First-principles data

| Compound | Symmetry | System | experiment | Method | Calculated lowest direct bandgap [eV] |
|---|---|---|---|---|---|
| Al₃B₂Sb₅ | I-4m2, No. 119 | -3% isotropic strain within the (001) plane | - | r2SCAN | 0.467 |
| Ne | Im-3m | +2% biaxial strain in the (001) plane | unstrained Ne (fcc, Fm-3m): band gap 21.7 eV | TASK | 17.64 |
| MoHgBa₂O₆ | I4/m, No. 87 | - | - | HSE12 | 3.759 |
| Bi2S2Se | R-3m | - | - | CAM-B3LYP | 3.990 |
| Li₄CdAs₂ | R-3m, No. 166 | - | - | MGGAC | 1.141 |
| ZnCdSSe | P6₃mc, No. 186 | -1% isotropic strain within the (10-10) plane | Cd0.5Zn0.5S0.5Se0.5 (wurtzite, P63mc): band gap 2.45 eV (film, 300 K, optical transmission) | r2SCAN0 | 3.180 |
| chalcopyrite CuInS2 | I-42d | at 3 GPa | CuInS2 (chalcopyrite, I-42d) at ambient pressure: band gap 1.5 eV (298 K) | HSE06 | 1.432 |
| ZrGeO4 | Cm | - | - | DD-r2SCANH | 6.020 |
| C₄H₄TlI₃N₂ | P-1, No. 2 | uniaxial strain ε = -0.75% along [010] | - | r2SCAN+D3(BJ)+SOC | 2.052 |
| Ca₂SiTe₄ | P2₁/m, No. 11 | - | - | r2SCAN | 0.905 |
| KLaZrSnO6 | I-4 | +2% biaxial strain in the (110) plane | - | HSE06@PBE | 5.621 |
| gamma-copper(I) bromide | F-43m, No. 216 | - | band gap 3.07 eV (zincblende, 4 K, two-photon absorption) | GFN1-xTB (tight binding) | 2.182 |